- Al2NP (P3m1), at p = 1.5 GPa: PET-OMat-S (machine-learned potential) mean atomic volume 15.0 Å³ per atom
- gallium mononitride (P-6m2): PBEsol+D3(BJ) (remark: doubtful: it includes the strain energy of another functional's geometry) formation energy from the elements 0.20 eV per atom [measured: GaN (P63mc): formation enthalpy -160 kJ/mol (298 K, thermochemical tables)]
- Ni2Al5 (I4/mmm), +2.4% strain along the [110] axis, no transverse cell relaxation: MACE-MPA-0 (machine-learned potential) E(ε) − E(0) 4.957 meV/atom, uniaxial stress σ (positive in tension) 4.630 GPa
- Cd2AsBr (P3m1): DFT-PBEsol mean atomic volume 30.5 Å³ per atom
- Ba3GeSe4 (P4/mmm): DFT-r2SCAN mean atomic volume 33.7 Å³ per atom
- cubic perovskite strontium hafnium oxide, uniaxially strained by +1.6% along [110]: DFT-PBE E(ε) − E(0) 2.456 meV/atom, uniaxial stress σ (positive in tension) 3.633 GPa
- LaBiAl2O6 (I-42m), uniaxially strained by -1% along [001]: SevenNet-0 (machine-learned potential) mean atomic volume 11.0 Å³ per atom
- InN (P-6m2): rSCAN (remark: doubtful) average DOS within approximately ±0.2 eV of the Fermi level 0.083 states/eV per atom
- ordered InSbS1.5Te1.5 (Cm), in the Bi2Sb2S3Te3 lattice: DFT-PBE calculated energy band gap 0.59 eV
- klockmannite CuSe (P63/mmc), +1.6% biaxial strain in the (0001) plane, other dimensions held: PET-OMat-S (machine-learned potential) E(ε) − E(0) 6.074 meV/atom, direction-averaged in-plane stress σip (positive for tension) 2.857 GPa
- stannite Cu2MnSnSe4 (I-42m), on the lattice of Cu2HgSnSe4: DFT-PBEsol mean nearest-neighbour (NN) spacing 2.471 Å, average Mn-site bond length (4 nearest neighbors) 2.527 Å
- NiAg (P4/mmm): DFT (LDA) average DOS within approximately ±0.2 eV of the Fermi level 1.267 states/eV per atom, mean Fermi velocity ⟨vF⟩ 2.783 10⁵ m/s, spin polarization near EF -36.59 %, largest local magnetic moment (spin contribution) 0.187 μB
- As6SSe4Te4, ultrathin sheet: DFT-r2SCAN average electron effective mass 0.13 mₑ
- GeSiN2O (Cm), +3% strain along the [010] axis, no transverse cell relaxation: DFT-PBE average electron effective mass 0.44 mₑ
- TiTaC2 (R-3m), strained +1.8% in shear between [11-20] and [0001]: SevenNet-l3i5 (machine-learned potential) E(ε) − E(0) 2.164 meV/atom, τ 3.589 GPa
- BaCaOSe (P4/mmm), at p = 1.5 GPa: GLLB-SC average electron effective mass 0.43 mₑ
- IrPdGe2 (Pmc21): DFT-PBEsol mean atomic volume 15.6 Å³ per atom
- Pt3PdGeSi3 (Pm), uniaxially strained by -1.2% along [010]: DFT-PBEsol average DOS within approximately ±0.2 eV of the Fermi level 0.239 states/eV per atom, E(ε) − E(0) 0.872 meV/atom, uniaxial stress σ (positive in tension) -1.482 GPa
- silver aluminum ditelluride (I-42d), (001) in-plane biaxial strain of +2.25%, no out-of-plane cell relaxation: DFT (LDA) directionally averaged hole effective mass (harmonic mean) 0.195 mₑ
- Na3OCl (Pm-3m), +2% biaxial strain in the (001) plane: DFT (LDA) calculated density 2.293 g/cm3, mean nearest-neighbour (NN) spacing 2.390 Å, smallest first-neighbour distance of chlorine 3.122 Å, longest center-to-vertex distance in the Cl coordination polyhedron 3.164 Å, out-of-plane strain ε⊥ for the (001) orientation -0.689 %
- Sr2TiSnO6 (P4/mmm): DFT-PBE formation energy from the elements -2.66 eV per atom
- WMoO6 (P4/n), -0.75% uniaxial strain along [100]: DFT-PBE E(ε) − E(0) 0.431 meV/atom, uniaxial stress σ (positive in tension) -0.951 GPa
- InB6N7 (Fmm2): PBE+D3(BJ) calculated energy band gap 2.95 eV
- CaSrZrSnO6 (P4/mmm): DFT-PBEsol directionally averaged hole effective mass (harmonic mean) 1.415 mₑ
- MgAl (R-3m), -2% uniaxial strain along [1-100]: DFT-PBEsol c 14.45 Å, calculated density 2.247 g/cm3, mean nearest-neighbour (NN) spacing 2.960 Å, smallest first-neighbour distance of magnesium 2.960 Å, longest center-to-vertex distance in the Mg coordination polyhedron 3.056 Å, mean lateral strain ε_lat 0.502 %
- AlB3N3P (Pmm2): GFN1-xTB (tight binding) average electron effective mass 0.74 mₑ
- CdZnV2O7 (C2): PET-OMat-S (machine-learned potential) mean atomic volume 13.8 Å³ per atom
- ordered SrMo0.5W0.5O4 (I-4): mBJ (remark: doubtful) average electron effective mass 6.29 mₑ
- Hf2ZrSiO8 (Amm2), in the Hf2ZrTiO8 lattice: DFT-r2SCAN calculated energy band gap 3.77 eV
- Sr2HgB2O6 (R-3m), in the Ba2HgB2O6 lattice: HSE06@PBE calculated minimum direct band gap 2.953 eV
- Al3PAs2 (Cmc21): PBEsol+D3 directionally averaged hole effective mass (harmonic mean) 0.336 mₑ
- rhombohedral barium metatitanate, -1% equibiaxial strain in (0001): GW (G₀W₀@PBEsol) calculated minimum direct band gap 4.583 eV [measured: unstrained BaTiO3 (tetragonal, P4mm): smallest direct gap 3.13 eV (single crystal, 298 K, from k^2 extrapolation, optical absorption edge)]